First-principles data

[HISS] cubic Rb2CaMgF6 (space group Fm-3m, no. 225), under 1.5 GPa: volume = 15.0 Å³/atom
[DFT (r2SCAN)] monoclinic SrCaSc2N2O2 (space group Pm, no. 6): volume = 16.6 Å³/atom
[DFT (r2SCAN)] trigonal CuPd (space group P3m1, no. 156), keeping the RhPd lattice: resistivity from phonons at 300 K (in the basal plane) = 4.642 μΩ cm, resistivity from phonons at 300 K (along c) = 5.851 μΩ cm, electron-phonon coupling constant λ = 0.174, electrons' mean free path at 300 K = 19.67 nm [experimental value: unstrained CuPd (Pm-3m): resistivity 5.48 μΩ cm (polycrystal, 295 K, resistometry)]
[HSE12s] cubic MgYCo4 (space group F-43m, no. 216): magnetic moment = 1.21 μB/atom
[WC] tetragonal BeZnGe2As4 (space group I-4, no. 82), +1% axial strain along [110] at fixed cross-section: calculated smallest direct gap = 0.642 eV
[MS-B86bl] trigonal Zr2ScAl9 (space group P-3m1, no. 164): formation energy = -0.47 eV/atom
[DD-r2SCANH] orthorhombic zinc metavanadate (space group Amm2, no. 38): calculated band gap = 4.50 eV [experimental value: ZnV2O6 (C2/m): band gap 2.09 eV (powder, diffuse reflectance)]
[MACE-MPA-0 (machine-learned potential)] rhombohedral SrAg2Al (space group R3m, no. 160): shear modulus (Hill average) = 17.31 GPa, Young's modulus (Hill average) = 44.69 GPa, elastic constant C11 = 80.74 GPa, elastic constant C12 = 29.29 GPa, elastic constant C13 = 15.14 GPa, elastic constant C33 = 51.83 GPa